Relaxed structures from a DFT study of Re on Li's site in LiNbO3 (R3c)

They can include metastable forms and reference structures, such as a clean host or a free molecule. Learned potentials proposed many of the starting structures, and made any amorphous part.

A periodic cell (Li15Nb16O48Re, charge +4, atomic moments summing to 1.9 μB), relaxed in r2SCAN with forces of up to 0.16 eV/Å left:
80
Lattice="-5.1376 -8.8986 0 -10.2753 0 0 -5.1376 -2.9662 -9.2559" pbc="T T T"
Li -7.762 -7.388 -9.233
Re -5.175 -2.928 -9.111
Nb -17.791 -10.344 -8.608
Nb -12.987 -10.273 -8.555
Nb -15.442 -6.089 -8.563
Nb -10.278 -5.931 -8.52
O -9.411 -10.668 -7.786
O -14.77 -4.329 -7.776
O -12.151 -8.853 -7.661
O -9.268 -7.291 -7.663
O -11.965 -6.138 -7.672
O -6.814 -6.111 -7.665
O -9.609 -4.367 -7.674
O -11.863 -2.855 -7.657
O -6.69 -2.832 -7.739
O -14.567 -10.525 -7.642
O -17.291 -8.848 -7.643
O -14.436 -7.319 -7.627
Li -10.264 -8.891 -6.986
Li -12.845 -4.466 -7.01
Li -7.736 -4.461 -6.992
Li -15.432 -8.895 -6.794
Nb -12.835 -7.396 -6.205
Nb -7.732 -7.418 -6.206
Nb -10.26 -2.979 -6.206
Nb -5.145 -2.979 -6.103
O -13.838 -8.76 -5.353
O -8.728 -8.795 -5.366
O -16.327 -7.616 -5.355
O -13.52 -5.852 -5.354
O -8.583 -3.162 -5.359
O -16.079 -10.338 -5.35
O -10.99 -10.333 -5.332
O -11.155 -7.587 -5.325
O -8.391 -5.867 -5.327
O -11.262 -4.352 -5.325
O -6.101 -4.375 -5.312
O -13.721 -3.108 -5.334
Li -17.946 -10.324 -4.701
Li -15.377 -6.002 -4.688
Li -10.256 -5.935 -4.69
Li -12.895 -10.38 -4.641
Nb -15.407 -8.895 -3.914
Nb -10.319 -8.85 -3.936
Nb -7.704 -4.499 -3.923
Nb -12.754 -4.423 -3.946
O -14.744 -7.332 -3.057
O -11.945 -9.069 -3.012
O -6.815 -9.096 -3.05
O -9.589 -7.349 -3.019
O -11.862 -5.816 -3.006
O -6.741 -5.816 -2.967
O -9.395 -4.633 -3.023
O -4.229 -4.583 -3.049
O -12.134 -2.92 -2.987
O -7.028 -2.921 -3.039
O -9.27 -1.359 -3.047
O -4.167 -1.354 -3.016
Li -12.874 -7.433 -2.384
Li -7.699 -7.45 -2.391
Li -10.243 -2.933 -2.365
Li -5.164 -2.935 -2.298
Nb -10.262 -5.909 -1.683
Nb -5.016 -5.782 -1.725
Nb -7.681 -1.578 -1.662
Nb -2.7 -1.46 -1.695
O -13.64 -8.865 -0.739
O -8.347 -8.81 -0.729
O -5.99 -7.4 -0.709
O -11.248 -7.32 -0.74
O -13.737 -6.127 -0.711
O -8.588 -6.096 -0.722
O -10.973 -4.376 -0.727
O -5.803 -4.396 -0.719
O -8.722 -2.845 -0.721
O -3.551 -2.821 -0.713
O -6.045 -1.678 -0.724
O -11.111 -1.5 -0.694
Li -7.645 -4.407 -0.01
Li -5.113 -0.081 -0.009

A periodic cell (Li15Nb16O48Re, charge +2, atomic moments summing to 1.9 μB), relaxed in r2SCAN with forces of up to 0.14 eV/Å left:
80
Lattice="-5.1376 -8.8986 0 -10.2753 0 0 -5.1376 -2.9662 -9.2559" pbc="T T T"
Li -7.755 -7.393 -9.245
Li -10.224 -2.965 -9.245
Re -5.291 -2.907 -8.986
Nb -12.733 -10.386 -8.633
Nb -17.879 -10.34 -8.588
Nb -15.435 -6.046 -8.566
Nb -10.283 -5.941 -8.545
O -14.491 -10.626 -7.687
O -9.451 -10.548 -7.729
O -12.117 -8.885 -7.675
O -14.428 -7.316 -7.656
O -9.269 -7.291 -7.67
O -11.972 -6.151 -7.698
O -6.816 -6.118 -7.664
O -14.751 -4.361 -7.714
O -9.608 -4.415 -7.665
O -11.88 -2.832 -7.669
O -17.291 -8.846 -7.649
O -6.752 -2.973 -7.545
Li -12.807 -4.453 -6.975
Li -15.361 -8.946 -6.907
Li -10.251 -8.875 -6.933
Li -7.765 -4.524 -6.915
Nb -10.197 -2.897 -6.29
Nb -12.826 -7.422 -6.236
Nb -7.716 -7.413 -6.208
Nb -5.15 -2.999 -6.089
O -16.075 -10.309 -5.378
O -13.83 -8.779 -5.378
O -8.719 -8.782 -5.356
O -16.311 -7.592 -5.36
O -13.5 -5.875 -5.38
O -11.261 -4.314 -5.376
O -10.988 -10.345 -5.303
O -11.148 -7.602 -5.345
O -8.383 -5.864 -5.339
O -8.586 -3.169 -5.325
O -13.707 -3.106 -5.342
O -6.075 -4.381 -5.234
Li -17.943 -10.337 -4.678
Li -15.342 -5.985 -4.664
Li -10.259 -5.904 -4.683
Li -7.75 -1.48 -4.614
Nb -12.714 -4.427 -3.987
Nb -15.411 -8.886 -3.927
Nb -10.308 -8.86 -3.918
Nb -7.712 -4.461 -3.893
O -6.819 -9.093 -3.075
O -14.715 -7.333 -3.092
O -4.206 -4.61 -3.084
O -9.278 -1.352 -3.054
O -11.96 -9.056 -3.007
O -9.589 -7.36 -3.007
O -11.842 -5.815 -3.046
O -6.749 -5.812 -2.99
O -9.401 -4.646 -3.011
O -12.122 -2.911 -3.01
O -7.054 -2.905 -3
O -4.167 -1.363 -3.043
Li -12.855 -7.372 -2.384
Li -7.679 -7.447 -2.369
Li -10.234 -2.951 -2.371
Li -5.161 -2.942 -2.324
Nb -5.04 -5.792 -1.731
Nb -2.663 -1.488 -1.682
Nb -10.251 -5.925 -1.625
Nb -7.717 -1.494 -1.614
O -6.061 -7.315 -0.853
O -8.379 -8.826 -0.775
O -5.82 -4.368 -0.756
O -13.718 -8.86 -0.694
O -11.312 -7.315 -0.746
O -13.736 -6.106 -0.735
O -8.643 -6.102 -0.676
O -10.985 -4.37 -0.724
O -8.744 -2.834 -0.74
O -3.581 -2.845 -0.744
O -6.07 -1.63 -0.704
O -11.2 -1.542 -0.679
Li -7.671 -4.434 -0.015

A periodic cell (Li15Nb16O48Re), relaxed in r2SCAN with forces of up to 0.11 eV/Å left:
80
Lattice="-5.1376 -8.8986 0 -10.2753 0 0 -5.1376 -2.9662 -9.2559" pbc="T T T"
Li -15.385 -11.804 -9.251
Li -17.938 -7.455 -9.252
Li -12.898 -7.408 -9.24
Re -5.127 -2.951 -8.854
Nb -18.144 -10.505 -8.627
Nb -12.628 -10.444 -8.631
Nb -10.269 -5.921 -8.563
Nb -15.434 -5.722 -8.614
O -14.458 -10.624 -7.675
O -12.141 -8.895 -7.67
O -17.368 -8.837 -7.68
O -9.278 -7.257 -7.671
O -14.387 -7.207 -7.683
O -11.931 -6.129 -7.684
O -6.769 -6.054 -7.678
O -9.616 -4.396 -7.673
O -11.909 -2.818 -7.664
O -9.53 -10.4 -7.518
O -14.519 -4.327 -7.513
O -6.755 -3.042 -7.516
Li -15.395 -8.887 -7.122
Li -10.322 -8.764 -6.882
Li -12.699 -4.465 -6.891
Li -7.79 -4.548 -6.891
Nb -7.643 -7.516 -6.322
Nb -12.954 -7.398 -6.308
Nb -10.21 -2.842 -6.324
Nb -5.132 -2.96 -6.064
O -16.115 -10.299 -5.38
O -13.848 -8.794 -5.395
O -16.282 -7.577 -5.375
O -11.187 -7.604 -5.374
O -8.355 -5.869 -5.377
O -11.271 -4.302 -5.374
O -8.72 -8.732 -5.335
O -13.485 -5.865 -5.332
O -8.621 -3.176 -5.328
O -11.03 -10.343 -5.227
O -6.056 -4.369 -5.216
O -13.72 -3.053 -5.216
Li -10.267 -5.934 -4.715
Li -7.769 -1.506 -4.658
Li -7.693 -10.294 -4.645
Li -15.345 -5.963 -4.649
Nb -10.347 -8.787 -3.963
Nb -7.763 -4.566 -3.97
Nb -12.687 -4.417 -3.969
Nb -15.407 -8.883 -3.935
O -6.825 -9.063 -3.096
O -14.705 -7.343 -3.092
O -7.04 -2.934 -3.05
O -9.283 -1.371 -3.093
O -11.977 -9.024 -2.995
O -9.611 -7.328 -3.016
O -11.832 -5.793 -3.001
O -6.742 -5.847 -2.98
O -9.38 -4.642 -3.007
O -4.193 -4.629 -3.049
O -12.095 -2.903 -2.979
O -4.158 -1.306 -3.042
Li -7.735 -7.441 -2.352
Li -5.128 -2.953 -2.41
Li -12.851 -7.366 -2.341
Li -10.221 -2.974 -2.333
Nb -5.073 -5.802 -1.723
Nb -7.64 -1.582 -1.724
Nb -2.68 -1.476 -1.705
Nb -10.273 -5.925 -1.52
O -13.662 -8.925 -0.775
O -8.365 -8.82 -0.753
O -5.961 -7.368 -0.781
O -3.554 -2.858 -0.755
O -8.731 -2.82 -0.765
O -11.179 -1.465 -0.765
O -11.299 -7.28 -0.682
O -13.739 -6.13 -0.746
O -8.588 -6.144 -0.68
O -10.929 -4.352 -0.691
O -5.842 -4.385 -0.745
O -6.024 -1.638 -0.745

A periodic cell (Li15Nb16O48Re, charge +6), relaxed in r2SCAN:
80
Lattice="-5.1376 -8.8986 0 -10.2753 0 0 -5.1376 -2.9662 -9.2559" pbc="T T T"
Li -10.283 -3.059 -9.252
Li -12.751 -7.382 -9.243
Re -5.125 -2.97 -9.106
Nb -17.774 -10.282 -8.557
Nb -15.427 -6.157 -8.555
Nb -13.014 -10.26 -8.549
Nb -10.266 -5.931 -8.505
O -9.404 -10.672 -7.776
O -14.797 -4.305 -7.773
O -6.593 -2.821 -7.768
O -9.233 -7.287 -7.661
O -11.959 -6.157 -7.664
O -6.784 -6.07 -7.65
O -9.611 -4.364 -7.659
O -11.875 -2.836 -7.655
O -14.566 -10.52 -7.615
O -12.142 -8.878 -7.648
O -17.224 -8.81 -7.618
O -14.423 -7.363 -7.614
Li -10.271 -8.863 -6.994
Li -12.802 -4.463 -6.995
Li -7.729 -4.466 -6.999
Li -15.402 -8.902 -6.743
Nb -12.844 -7.382 -6.195
Nb -7.72 -7.436 -6.198
Nb -10.245 -2.976 -6.197
Nb -5.129 -2.967 -6.051
O -16.059 -10.341 -5.326
O -11.004 -10.322 -5.311
O -8.723 -8.781 -5.345
O -13.836 -8.748 -5.331
O -16.325 -7.617 -5.323
O -11.15 -7.585 -5.318
O -8.395 -5.867 -5.32
O -13.512 -5.845 -5.338
O -11.258 -4.353 -5.323
O -6.083 -4.373 -5.296
O -8.572 -3.173 -5.343
O -13.7 -3.095 -5.311
Li -12.926 -10.382 -4.715
Li -17.928 -10.307 -4.706
Li -15.364 -6.008 -4.703
Li -10.268 -5.937 -4.71
Nb -7.72 -4.577 -3.95
Nb -15.4 -8.896 -3.898
Nb -10.372 -8.821 -3.947
Nb -12.713 -4.4 -3.946
O -6.81 -9.107 -3.025
O -9.59 -7.355 -3.006
O -14.738 -7.341 -3.02
O -11.838 -5.804 -3.001
O -9.37 -4.636 -2.996
O -4.203 -4.564 -3.025
O -6.971 -2.965 -3.033
O -12.12 -2.909 -2.954
O -9.249 -1.361 -3.026
O -4.207 -1.366 -3.027
O -11.958 -9.048 -2.95
O -6.723 -5.834 -2.95
Li -7.706 -7.454 -2.405
Li -12.858 -7.391 -2.4
Li -10.231 -2.957 -2.406
Li -5.127 -2.967 -2.275
Nb -4.983 -5.753 -1.756
Nb -7.618 -1.703 -1.758
Nb -2.788 -1.443 -1.754
Nb -10.263 -5.936 -1.682
O -13.797 -8.894 -0.676
O -8.33 -8.822 -0.697
O -5.935 -7.51 -0.664
O -11.273 -7.318 -0.728
O -13.739 -6.165 -0.691
O -8.57 -6.113 -0.719
O -10.965 -4.376 -0.72
O -5.79 -4.421 -0.703
O -8.737 -2.803 -0.691
O -3.555 -2.814 -0.713
O -6.055 -1.683 -0.706
O -11.069 -1.395 -0.669
Li -2.642 -4.397 0.001

A periodic cell (Li15Nb16O48Re, charge +1, atomic moments summing to 1 μB), relaxed in r2SCAN with forces of up to 0.12 eV/Å left:
80
Lattice="-5.1376 -8.8986 0 -10.2753 0 0 -5.1376 -2.9662 -9.2559" pbc="T T T"
Li -15.384 -11.815 -9.253
Li -17.984 -7.458 -9.242
Re -10.288 -11.715 -8.915
Nb -18.123 -10.472 -8.639
Nb -12.67 -10.384 -8.627
Nb -15.422 -5.995 -8.565
Nb -10.284 -5.919 -8.556
O -14.468 -10.614 -7.679
O -12.122 -8.862 -7.662
O -17.378 -8.827 -7.681
O -14.42 -7.289 -7.658
O -9.301 -7.259 -7.654
O -11.965 -6.136 -7.688
O -6.791 -6.087 -7.66
O -9.618 -4.391 -7.68
O -14.669 -4.334 -7.701
O -11.925 -2.818 -7.679
O -9.525 -10.411 -7.521
O -6.729 -2.972 -7.535
Li -15.426 -8.945 -7.036
Li -10.3 -8.78 -6.864
Li -12.785 -4.459 -6.949
Li -7.773 -4.53 -6.918
Nb -7.673 -7.518 -6.29
Nb -10.218 -2.859 -6.329
Nb -12.84 -7.411 -6.226
Nb -5.167 -2.969 -6.063
O -16.103 -10.301 -5.384
O -13.825 -8.784 -5.381
O -16.296 -7.597 -5.37
O -13.498 -5.868 -5.362
O -8.36 -5.875 -5.367
O -11.269 -4.312 -5.386
O -8.726 -8.759 -5.314
O -11.156 -7.604 -5.339
O -8.617 -3.176 -5.345
O -13.72 -3.094 -5.302
O -11.017 -10.355 -5.204
O -6.068 -4.386 -5.242
Li -15.353 -5.979 -4.672
Li -10.252 -5.925 -4.723
Li -7.684 -10.328 -4.644
Li -7.773 -1.513 -4.639
Nb -7.768 -4.543 -3.965
Nb -12.681 -4.408 -3.986
Nb -15.402 -8.88 -3.934
Nb -10.292 -8.859 -3.884
O -6.802 -9.081 -3.062
O -14.711 -7.324 -3.105
O -4.196 -4.59 -3.082
O -7.048 -2.922 -3.05
O -9.276 -1.367 -3.089
O -11.951 -9.025 -2.986
O -9.589 -7.336 -2.987
O -11.84 -5.799 -3.024
O -6.741 -5.824 -2.991
O -9.394 -4.635 -3.017
O -12.099 -2.899 -2.991
O -4.131 -1.33 -3.001
Li -12.866 -7.379 -2.354
Li -7.689 -7.438 -2.357
Li -10.212 -2.963 -2.352
Li -5.13 -2.93 -2.383
Nb -5.055 -5.759 -1.762
Nb -7.666 -1.58 -1.696
Nb -10.266 -5.953 -1.57
Nb -2.592 -1.476 -1.629
O -13.667 -8.873 -0.813
O -8.347 -8.811 -0.752
O -6.006 -7.302 -0.82
O -13.74 -6.105 -0.763
O -5.823 -4.351 -0.762
O -11.29 -7.26 -0.684
O -8.611 -6.103 -0.671
O -10.956 -4.328 -0.719
O -8.723 -2.834 -0.746
O -3.53 -2.84 -0.722
O -6.037 -1.633 -0.735
O -11.138 -1.469 -0.646
Li -7.691 -4.436 0

A periodic cell (Li15Nb16O48Re, charge +3, atomic moments summing to 2.9 μB), relaxed in r2SCAN with forces of up to 0.60 eV/Å left:
80
Lattice="-5.1376 -8.8986 0 -10.2753 0 0 -5.1376 -2.9662 -9.2559" pbc="T T T"
Li -7.764 -7.392 -9.248
Re -5.134 -2.961 -9.104
Nb -17.831 -10.329 -8.583
Nb -12.952 -10.277 -8.581
Nb -15.444 -6.081 -8.578
Nb -10.274 -5.93 -8.53
O -9.399 -10.588 -7.745
O -14.531 -10.545 -7.652
O -12.155 -8.848 -7.661
O -9.263 -7.289 -7.67
O -11.962 -6.134 -7.677
O -6.814 -6.1 -7.669
O -14.738 -4.361 -7.743
O -9.607 -4.372 -7.672
O -6.68 -2.852 -7.74
O -11.86 -2.842 -7.661
O -17.274 -8.832 -7.646
O -14.432 -7.314 -7.643
Li -10.262 -8.882 -6.979
Li -12.83 -4.465 -6.985
Li -7.731 -4.45 -6.981
Li -15.411 -8.9 -6.816
Nb -12.832 -7.399 -6.207
Nb -7.723 -7.412 -6.208
Nb -10.269 -2.979 -6.208
Nb -5.134 -2.963 -6.106
O -16.082 -10.328 -5.359
O -13.839 -8.761 -5.358
O -8.718 -8.785 -5.366
O -16.32 -7.601 -5.352
O -13.523 -5.855 -5.361
O -8.584 -3.157 -5.36
O -10.992 -10.326 -5.33
O -11.155 -7.59 -5.332
O -8.393 -5.86 -5.339
O -6.1 -4.358 -5.32
O -11.27 -4.342 -5.335
O -13.719 -3.108 -5.327
Li -17.949 -10.332 -4.665
Li -15.38 -5.981 -4.657
Li -10.267 -5.929 -4.685
Li -12.893 -10.376 -4.643
Nb -15.41 -8.895 -3.911
Nb -10.301 -8.868 -3.924
Nb -7.712 -4.487 -3.925
Nb -12.8 -4.434 -3.926
O -6.821 -9.094 -3.059
O -14.738 -7.344 -3.051
O -9.27 -1.362 -3.052
O -11.946 -9.063 -3.014
O -9.584 -7.351 -3.022
O -11.851 -5.82 -3.02
O -6.741 -5.811 -2.995
O -9.393 -4.631 -3.026
O -4.234 -4.622 -3.04
O -12.145 -2.925 -3.003
O -7.019 -2.916 -3.042
O -4.161 -1.358 -3.034
Li -12.87 -7.418 -2.372
Li -7.687 -7.447 -2.37
Li -10.258 -2.937 -2.365
Li -5.142 -2.959 -2.308
Nb -10.273 -5.927 -1.676
Nb -5.074 -5.849 -1.667
Nb -7.674 -1.572 -1.666
Nb -2.665 -1.467 -1.666
O -13.601 -8.876 -0.73
O -8.378 -8.819 -0.738
O -11.262 -7.31 -0.735
O -6.058 -7.34 -0.73
O -13.73 -6.125 -0.726
O -8.594 -6.092 -0.724
O -10.976 -4.389 -0.732
O -5.815 -4.391 -0.724
O -8.721 -2.846 -0.735
O -3.567 -2.836 -0.726
O -6.04 -1.668 -0.723
O -11.163 -1.574 -0.728
Li -7.66 -4.406 -0.003
Li -5.121 -0.059 -0.001

A periodic cell (Li15Nb16O48Re, charge +5, atomic moments summing to 1 μB), relaxed in r2SCAN with forces of up to 0.13 eV/Å left:
80
Lattice="-5.1376 -8.8986 0 -10.2753 0 0 -5.1376 -2.9662 -9.2559" pbc="T T T"
Li -12.779 -7.388 -9.252
Li -7.781 -7.389 -9.242
Re -5.13 -2.929 -9.119
Nb -17.78 -10.316 -8.59
Nb -15.467 -6.117 -8.587
Nb -13.02 -10.284 -8.537
Nb -10.278 -5.933 -8.519
O -9.394 -10.654 -7.783
O -14.818 -4.294 -7.798
O -6.658 -2.835 -7.762
O -12.161 -8.87 -7.662
O -9.258 -7.292 -7.669
O -11.965 -6.145 -7.673
O -6.817 -6.095 -7.663
O -9.617 -4.364 -7.677
O -11.876 -2.852 -7.662
O -14.593 -10.512 -7.63
O -17.262 -8.825 -7.643
O -14.44 -7.312 -7.63
Li -10.276 -8.873 -6.984
Li -12.839 -4.47 -7.011
Li -7.737 -4.456 -7.007
Li -15.426 -8.878 -6.777
Nb -12.843 -7.391 -6.207
Nb -7.735 -7.431 -6.208
Nb -10.262 -2.975 -6.209
Nb -5.149 -2.965 -6.086
O -13.848 -8.753 -5.354
O -8.734 -8.791 -5.364
O -13.52 -5.846 -5.352
O -8.585 -3.167 -5.363
O -16.081 -10.342 -5.339
O -11.005 -10.325 -5.32
O -16.334 -7.618 -5.349
O -11.163 -7.596 -5.326
O -8.398 -5.867 -5.324
O -11.258 -4.361 -5.334
O -6.097 -4.372 -5.314
O -13.72 -3.106 -5.341
Li -12.914 -10.376 -4.666
Li -17.952 -10.32 -4.684
Li -15.377 -6.008 -4.722
Li -10.266 -5.953 -4.708
Nb -12.724 -4.413 -3.967
Nb -15.41 -8.899 -3.914
Nb -10.341 -8.85 -3.934
Nb -7.721 -4.541 -3.947
O -7.003 -2.936 -3.056
O -11.954 -9.058 -2.981
O -6.814 -9.09 -3.044
O -14.752 -7.329 -3.048
O -9.596 -7.341 -3.027
O -11.857 -5.806 -3.009
O -6.737 -5.822 -2.96
O -9.384 -4.628 -3.01
O -4.22 -4.549 -3.044
O -12.135 -2.911 -2.995
O -9.26 -1.36 -3.049
O -4.164 -1.34 -3.016
Li -7.714 -7.454 -2.408
Li -12.872 -7.414 -2.4
Li -10.257 -2.921 -2.367
Li -5.135 -2.918 -2.297
Nb -4.988 -5.743 -1.776
Nb -10.258 -5.929 -1.691
Nb -7.652 -1.664 -1.72
Nb -2.702 -1.458 -1.698
O -13.715 -8.915 -0.699
O -8.343 -8.814 -0.715
O -5.955 -7.499 -0.683
O -11.262 -7.323 -0.746
O -13.743 -6.161 -0.722
O -8.581 -6.12 -0.723
O -10.983 -4.382 -0.734
O -5.802 -4.423 -0.712
O -8.717 -2.841 -0.707
O -3.555 -2.821 -0.721
O -6.048 -1.691 -0.727
O -11.086 -1.489 -0.716
Li -5.13 -0.097 -0.026

A periodic cell (Li15Nb16O48Re, charge +2, atomic moments summing to 2 μB), relaxed in r2SCAN with forces of up to 0.55 eV/Å left:
80
Lattice="-5.1376 -8.8986 0 -10.2753 0 0 -5.1376 -2.9662 -9.2559" pbc="T T T"
Li -12.814 -7.379 -9.253
Li -7.756 -7.392 -9.251
Li -10.275 -3.016 -9.245
Re -5.144 -2.964 -8.907
Nb -17.825 -10.312 -8.576
Nb -12.973 -10.283 -8.569
Nb -15.434 -6.088 -8.567
Nb -10.278 -5.935 -8.525
O -9.354 -10.473 -7.704
O -9.261 -7.286 -7.659
O -11.963 -6.147 -7.667
O -6.812 -6.105 -7.661
O -14.663 -4.468 -7.685
O -9.619 -4.377 -7.658
O -6.824 -2.879 -7.691
O -11.863 -2.84 -7.652
O -14.569 -10.531 -7.648
O -12.158 -8.863 -7.644
O -17.248 -8.818 -7.643
O -14.43 -7.35 -7.649
Li -10.278 -8.858 -6.942
Li -12.783 -4.458 -6.946
Li -7.748 -4.483 -6.939
Li -15.414 -8.899 -6.803
Nb -12.842 -7.409 -6.196
Nb -7.719 -7.409 -6.198
Nb -10.277 -2.974 -6.195
Nb -5.143 -2.964 -6.214
O -16.099 -10.328 -5.335
O -10.981 -10.316 -5.335
O -13.845 -8.775 -5.34
O -8.709 -8.779 -5.348
O -16.316 -7.599 -5.332
O -11.163 -7.592 -5.329
O -13.53 -5.88 -5.333
O -8.397 -5.866 -5.338
O -6.132 -4.354 -5.327
O -11.277 -4.34 -5.339
O -13.727 -3.135 -5.322
O -8.605 -3.148 -5.33
Li -10.272 -5.929 -4.667
Li -7.699 -10.343 -4.63
Li -15.39 -5.96 -4.628
Li -7.744 -1.482 -4.62
Nb -15.416 -8.897 -3.893
Nb -10.314 -8.915 -3.93
Nb -7.663 -4.469 -3.928
Nb -12.843 -4.401 -3.928
O -11.967 -9.074 -2.998
O -6.824 -9.086 -3.035
O -14.734 -7.355 -3.025
O -9.607 -7.371 -3.034
O -11.857 -5.796 -3.032
O -6.731 -5.828 -2.981
O -9.376 -4.652 -3.041
O -4.241 -4.638 -3.014
O -12.141 -2.915 -2.985
O -7.028 -2.918 -3.011
O -9.282 -1.366 -3.03
O -4.152 -1.36 -3.02
Li -12.856 -7.377 -2.382
Li -7.728 -7.45 -2.369
Li -10.236 -2.97 -2.366
Li -5.137 -2.964 -2.289
Nb -10.28 -5.924 -1.708
Nb -5.099 -5.892 -1.62
Nb -7.701 -1.534 -1.623
Nb -2.633 -1.466 -1.626
O -11.282 -7.31 -0.756
O -8.402 -8.821 -0.737
O -6.039 -7.357 -0.655
O -13.722 -6.118 -0.729
O -8.603 -6.11 -0.737
O -10.972 -4.393 -0.742
O -5.822 -4.401 -0.707
O -8.732 -2.866 -0.748
O -3.576 -2.84 -0.718
O -6.052 -1.666 -0.703
O -11.177 -1.547 -0.655
O -13.631 -8.908 -0.641

A periodic cell (Li37Nb38O114Re, charge +4, atomic moments summing to 1.9 μB), relaxed in r2SCAN:
190
Lattice="7.7065 10.3818 4.6279 12.8441 -1.4831 -4.6279 -5.1376 11.8649 -4.6279" pbc="T T T"
Re 7.669 10.413 -9.158
O 8.349 9.017 -7.831
O 6.153 10.513 -7.804
O 8.57 11.581 -7.838
Li 5.115 8.909 -6.982
Li 10.266 8.882 -6.978
Li 7.712 13.356 -6.961
Nb 10.304 5.935 -6.238
Nb 2.553 10.35 -6.235
Nb 7.695 10.366 -6.155
Nb 10.258 14.842 -6.241
O 12.157 3 -5.377
O 9.278 4.572 -5.372
O 6.811 5.745 -5.381
O 11.958 5.745 -5.364
O 4.45 7.472 -5.384
O 9.586 7.483 -5.403
O 1.568 9.012 -5.359
O 6.718 8.982 -5.389
O 11.848 9.014 -5.382
O -0.904 10.215 -5.374
O 4.257 10.195 -5.406
O 9.39 10.215 -5.398
O 1.895 11.922 -5.369
O 6.999 11.918 -5.395
O 12.171 11.918 -5.381
O 9.27 13.45 -5.407
O 4.138 13.475 -5.378
O 6.819 14.644 -5.387
O 11.95 14.636 -5.379
O 9.6 16.373 -5.363
O 11.882 17.929 -5.369
Li 10.291 3 -4.671
Li 0.052 11.823 -4.666
Li 12.803 16.296 -4.673
Li 2.558 7.416 -4.63
Li 7.71 7.397 -4.622
Li 12.845 7.405 -4.629
Li 5.122 11.865 -4.633
Li 10.281 11.869 -4.635
Li 7.708 16.312 -4.632
Nb 10.107 0.117 -3.995
Nb 7.745 4.449 -3.952
Nb -2.371 13.394 -4.047
Nb 15.393 17.616 -4.012
Nb 12.85 4.44 -3.926
Nb -0.01 8.889 -3.925
Nb 5.114 8.893 -3.928
Nb 10.286 8.878 -3.93
Nb 2.558 13.319 -3.945
Nb 7.712 13.361 -3.931
Nb 12.828 13.37 -3.949
Nb 10.27 17.804 -3.927
O 5.814 1.541 -3.074
O 10.976 1.52 -3.079
O 3.549 3.088 -3.068
O 8.7 3.073 -3.072
O 13.859 3.071 -3.069
O 6.023 4.269 -3.069
O 11.166 4.252 -3.071
O 3.259 5.993 -3.069
O 8.39 5.98 -3.065
O 13.523 5.978 -3.059
O 0.989 7.543 -3.056
O 6.129 7.54 -3.072
O 11.271 7.523 -3.062
O -1.701 8.701 -3.069
O 3.447 8.718 -3.061
O 8.598 8.711 -3.078
O 13.731 8.716 -3.068
O 0.671 10.443 -3.071
O 5.814 10.438 -3.08
O 10.953 10.435 -3.079
O 16.095 10.428 -3.074
O -1.597 11.97 -3.073
O 3.554 11.986 -3.062
O 8.704 11.987 -3.078
O 13.845 11.98 -3.065
O 0.882 13.17 -3.075
O 6.033 13.162 -3.076
O 11.174 13.172 -3.066
O 16.313 13.159 -3.069
O -1.863 14.869 -3.055
O 3.251 14.895 -3.06
O 8.395 14.895 -3.065
O 13.536 14.895 -3.078
O 0.995 16.442 -3.066
O 6.135 16.431 -3.063
O 11.283 16.443 -3.074
O 3.467 17.619 -3.071
O 8.607 17.621 -3.057
O 13.747 17.641 -3.071
O 10.951 19.37 -3.076
O 8.557 -0.129 -3.041
O 16.381 16.402 -3.042
Li 10.273 14.836 -2.36
Li 7.669 1.506 -2.281
Li 10.28 5.927 -2.335
Li 15.364 5.903 -2.336
Li 0.002 5.999 -2.34
Li 5.153 5.969 -2.323
Li 2.564 10.374 -2.349
Li 7.706 10.38 -2.337
Li 12.81 10.372 -2.328
Li 0.029 14.844 -2.295
Li 5.161 14.805 -2.33
Li 15.41 14.788 -2.295
Li 7.729 19.255 -2.337
Nb 0.118 3.127 -1.78
Nb 17.828 7.427 -1.751
Nb 5.182 3.037 -1.686
Nb 15.347 11.859 -1.675
Nb 2.607 16.257 -1.673
Nb 5.187 20.663 -1.711
Nb 10.284 2.952 -1.628
Nb 2.566 7.412 -1.613
Nb 7.706 7.421 -1.627
Nb 12.843 7.407 -1.616
Nb -0.028 11.86 -1.637
Nb 5.144 11.86 -1.629
Nb 10.273 11.856 -1.632
Nb 7.71 16.313 -1.616
Nb 12.866 16.346 -1.646
O 4.143 1.566 -0.797
O 6.801 2.785 -0.755
O 1.562 6.046 -0.758
O 6.699 6.057 -0.757
O 9.382 7.226 -0.756
O 14.532 7.218 -0.762
O 7.023 8.962 -0.764
O 17.322 8.966 -0.754
O 4.14 10.502 -0.754
O 9.281 10.497 -0.764
O 1.673 11.692 -0.754
O 6.82 11.683 -0.769
O 11.957 11.668 -0.763
O 17.127 11.677 -0.794
O 4.468 13.412 -0.755
O 9.604 13.408 -0.758
O 14.743 13.392 -0.756
O 11.871 14.946 -0.759
O 1.581 14.968 -0.755
O 9.393 16.143 -0.758
O 1.875 17.895 -0.788
O 7.031 17.866 -0.754
O 1.672 2.783 -0.746
O 4.448 4.493 -0.739
O 9.591 4.499 -0.749
O 11.855 6.042 -0.749
O 4.24 7.236 -0.737
O 12.168 8.949 -0.744
O 1.877 8.953 -0.748
O 14.439 10.494 -0.743
O 6.719 14.954 -0.739
O 4.241 16.146 -0.737
O 4.144 19.402 -0.747
Li 5.148 8.913 -0.095
Li 10.264 8.894 -0.07
Li 7.722 13.329 -0.112
Li 12.866 13.314 -0.051
Li 2.565 4.495 0
Li 7.691 4.456 -0.034
Li 15.368 8.857 -0.012
Li 2.583 13.37 -0.042
Li 5.189 17.774 -0.013
Nb 2.512 10.434 0.63
Nb 10.376 14.852 0.614
Nb 5.145 5.939 0.697
Nb 10.266 5.883 0.654
Nb 7.71 10.381 0.673
Nb 12.839 10.378 0.692
Nb 5.145 14.818 0.695
O 8.696 9.014 1.545
O 6.027 10.209 1.548
O 8.395 11.933 1.538
O 8.613 14.699 1.538
O 3.465 5.742 1.572
O 5.836 7.481 1.593
O 10.965 7.462 1.559
O 3.533 9.013 1.565
O 13.838 9.019 1.575
O 11.163 10.201 1.576
O 6.133 13.453 1.597
O 5.814 16.371 1.573
Li 7.718 7.406 2.211
Li 5.117 11.87 2.197
Li 10.279 11.851 2.2
O 9.476 10.411 3.839
O 6.874 8.886 3.877
O 6.857 11.872 3.869
